Computed values

Ge3SiO8 (C2/m) by GGA-PBE => calculated E$_{g}$ 1.89 eV
HfSi$_{3}$O$_{8}$ (Fmm2) by HSE06@PBE => calculated E$_{g}$ 6.51 eV
TaMnRuAl (F-43m), -1% biaxial strain in the (001) plane by GGA-PBE => calculated E$_{g}$ 0.00 eV
alpha-quartz SiO$_{2}$ (P3$_{2}$21), +3% [0001] uniaxial strain by GW (G0W0@PBEsol) => calculated E$_{g}$ 8.64 eV; vs observed: unstrained SiO2 (quartz, P3121): band gap 9.0 eV (approximate)
InAlSe$_{3}$ (R3c) by DFT-LDA => calculated E$_{g}$ 0.00 eV
TlAlSb$_{2}$ (P$\bar{4}$m2), under +1.5% shear between [100] and [001] by PBE0 (remark: doubtful: the k-mesh, or the interpolation on it, may be too coarse) => calculated E$_{g}$ 0.91 eV
Zr$_{2}$Ir (I4/mcm), -0.5% equibiaxial strain in (001) by r²SCAN => calculated E$_{g}$ 0.00 eV; vs observed: unstrained Zr2Ir (I4/mcm): band gap 0 eV (a metal, no gap)
Zr$_{2}$TiVSi$_{4}$ (Pmm2), under 9 GPa by r²SCAN => calculated E$_{g}$ 0.00 eV
SnSi$_{2}$ (C2/m) by PBE0@PBE => calculated E$_{g}$ 1.33 eV
Na$_{3}$Cl$_{2}$Br (P$\bar{6}$m2) by GW (G0W0@PBE) => calculated E$_{g}$ 6.49 eV
Sr$_{2}$ZrSnO$_{6}$ (Fm$\bar{3}$m) by GGA-PBEsol => calculated E$_{g}$ 4.21 eV
BiFeO$_{3}$ (R3m) by LDA+U => calculated E$_{g}$ 0.30 eV
Ni$_{6}$GeSi (P4/mmm), -1% equibiaxial strain in (001) by GGA-PBEsol => calculated E$_{g}$ 0.00 eV
Ga$_{3}$Al$_{3}$As$_{2}$N$_{4}$ (Cm) by HSE06@PBE => calculated E$_{g}$ 2.63 eV
zinc-blende SnC (F$\bar{4}$3m) by GW (G0W0@PBE) => calculated E$_{g}$ 1.30 eV
gamma-Zn$_{3}$P$_{2}$O$_{8}$ by HSE06@PBE => calculated E$_{g}$ 5.66 eV
ZrN (P6$_{3}$/mmc), -1.5% [11$\bar{2}$0] uniaxial strain by DFT-LDA => calculated E$_{g}$ 0.00 eV; vs observed: unstrained ZrN (Fm-3m): band gap 0 eV (a metal, no gap)
SrSbSe$_{2}$F (P4/nmm) by DFT-LDA => calculated E$_{g}$ 0.00 eV
ZrTi$_{3}$O$_{8}$ (Cm), -1.5% equibiaxial strain in (010) by vdW-DF-C09 => calculated E$_{g}$ 2.22 eV
TiW (Pm-3m), -2.4% uniaxial strain along [111] by GGA-PBEsol => calculated E$_{g}$ 0.00 eV
GeSi$_{2}$O$_{6}$ (C222), uniaxially strained by -2.25% along [001], zero transverse strain by PBE+D3(BJ) => calculated E$_{g}$ 4.62 eV
TiPtTe$_{4}$ (P2/m) by vdW-DF-cx => calculated E$_{g}$ 0.00 eV
wurtzite CdS by HSE06@PBE => calculated E$_{g}$ 1.99 eV; vs observed: band gap 2.42 eV (bulk)
Ruddlesden–Popper LiLaTiO$_{4}$ by r2SCAN+SOC => calculated E$_{g}$ 2.74 eV
rutile GeO$_{2}$, under 8 GPa by GW (G0W0@PBE) => calculated E$_{g}$ 4.57 eV; vs observed: GeO2 (rutile, P42/mnm) at ambient pressure: band gap 4.68 eV
Ni$_{2}$GeO$_{4}$F$_{2}$ (Pnma) by r²SCAN => calculated E$_{g}$ 0.21 eV
Li$_{3}$Bi (P6$_{3}$/mmc) by GW (G0W0@PBE) => calculated E$_{g}$ 0.84 eV; vs observed: Li3Bi (Fm-3m): band gap 0.7 eV (thermal gap)
MoV3Se8 (C2/m) by rev-vdW-DF2 => calculated E$_{g}$ 0.00 eV
Na3OCl (Pm-3m), -1% biaxial strain in the (001) plane by GGA-PBE => calculated E$_{g}$ 2.38 eV
Ti2GeO6 (C222), -1.2% uniaxial strain along [100] by HSEsol => calculated E$_{g}$ 5.40 eV
AlB$_{3}$N$_{4}$ (Imm2), under 3 GPa by HSE03 => calculated E$_{g}$ 3.44 eV
Sn$_{3}$S$_{4}$Se$_{2}$ (P3m1), +2.4% equibiaxial strain in (0001) by HSE06@PBE => calculated E$_{g}$ 1.39 eV